* spinel CoCr2O4 (Fd-3m, no. 227), temperature: 300: Boltzmann equation in PET-OMat, on a structure that the potential relaxed and DFT didn't (remark: without scattering by spins) average lattice thermal conductivity at 300 K from the Boltzmann transport equation with a machine-learned potential 42.85 W/(m·K), lattice thermal conductivity along the most conductive direction at 300 K from the Boltzmann transport equation with a machine-learned potential 42.85 W/(m·K), κ_L along the lowest-κ direction at 300 K (MLIP, BTE) 42.85 W/(m·K), κ_L,max/κ_L,min at 300 K (MLIP, BTE) 1.00, isotropic average of κ_l at 300 K in the absence of isotopic disorder (MLFF-based Boltzmann transport calculation) 43.22 W/(m·K), MLIP lattice thermal conductivity in the a direction at 300 K from the phonon BTE 42.85 W/(m·K)
* orthorhombic DyAlO3 (Pnma, no. 62): r2SCAN0 ΔE_f -3.73 eV/atom; vs measured: formation enthalpy = -1794.6 kJ/mol (perovskite, 298 K)
* Sr3Al2Sn2 (Immm): r2SCAN+rVV10 theoretical density 4.17 g/cm³, energy above the lowest-energy combination of other phases -19 meV per atom, cohesive energy 3.52 eV/atom, D(E_F) 0.28 per eV per atom
* La2Pt (R-3m): r2SCAN calculated E_g 0.00 eV
* cubic Ni6ZnSb(331) slab (Fm-3m, no. 225): r2SCAN specific surface energy 1.86 J/m²
* HoFe2B2 (I4/mmm): r2SCAN+rVV10 theoretical density 8.65 g/cm³, energy above the lowest-energy combination of other phases 35 meV per atom, D(E_F) 0.28 per eV per atom
* orthorhombic BiInO3 (Pna2_1, no. 33): r2SCANh ε_s 54.5; vs measured: BiInO3 (Pnma): static permittivity = 45 (film, impedance analyser)
* tetragonal Mo2Be(001) slab (I4/mcm, no. 140): r2SCAN work function 4.90 eV
* Zr2Te3 (P-31c), (11-24) surface: r2SCAN work function 4.04 eV
* monoclinic RhPd3Sb8 (P2/m, no. 10): r2SCAN+rVV10 ΔE_f -0.39 eV/atom
* γ-In2Se3 (P6_1, no. 169): strained cells' stresses (r2SCAN+rVV10) longitudinal elastic modulus (AMSET input) 46 GPa
* B2 ScAg (Pm-3m): r2SCAN compression modulus 89 GPa
* Cu2Ga2Te3Se (C2): HSEsol cell volume per atom 25.3 Å³/atom
* BeAs2 (I4122): r2SCAN, without spin-orbit coupling, at 300 K electron density-of-states effective mass 2.46 m_0, hole density-of-states effective mass 0.59 m_0
* hexagonal BaTiSe3(11-21) slab (P6_3/mmc, no. 194): r2SCAN+rVV10 specific surface energy 0.49 J/m²
* tetragonal TiW7 (P4/mmm, no. 123): anisotropic Eliashberg theory in r2SCAN superconducting transition temperature from anisotropic Eliashberg theory with the r2SCAN functional 0.0 K
* tetragonal Ba4Nb3O10 (I4/mmm, no. 139): r2SCAN magnetization M 0.00 μ_B/atom
* monoclinic In6S7 (P2_1/m, no. 11): r2SCAN κ_L along the highest-κ direction at 300 K (r2SCAN, BTE) 1.03 W/(m·K)
* orthorhombic ordered Cd0.75Zn0.25O (Pmn2_1, no. 31): r2SCAN calculated lowest direct bandgap 0.26 eV; vs measured: Cd0.75Zn0.25O (alloy, Fm-3m): optical gap = 2.8 eV
* monoclinic La6Ge2AsTe3 (C2/m, no. 12): r2SCAN+rVV10 ΔE_f -1.65 eV/atom
* Ruddlesden-Popper Ba2ZrS4: r2SCAN ε_elec from r2SCAN 6.34
* 2H-SnS2: r2SCAN+rVV10 aa component of the lattice thermal conductivity tensor at 300 K (BTE with r2SCAN force constants) 16.11 W/(m·K), BTE-calculated b-direction phonon thermal conductivity κ_ph at 300 K in r2SCAN 16.11 W/(m·K), κ_ph ∥ c (300 K, BTE, r2SCAN) 2.30 W/(m·K), phonon mean free path at 50% cumulative lattice thermal conductivity at 300 K (BTE, r2SCAN) 64.9 nm, Tr(κ_L)/3 of the isotopically pure material at 300 K (BTE, r2SCAN functional) 11.72 W/(m·K), four-phonon contribution to the total scattering rate of heat-carrying phonons at 300 K (BTE, r2SCAN) 4.2 %; vs measured: SnS2 (P-3m1): thermal conductivity = 3.45 W/(m K) (nanostructure, 16 nm, in the basal plane, 295 K, microfabricated thermoelectric measurement platform)
* hexagonal BaCa2Y6O12 (P-6, no. 174): DD-r2SCANH with spin-orbit coupling energy by which the lowest direct gap exceeds the band gap with the DD-r2SCANH functional 0.00 eV
* orthorhombic MgMn2Ga2O8 (Imm2, no. 44): r2SCAN+U magnetization M 0.00 μ_B/atom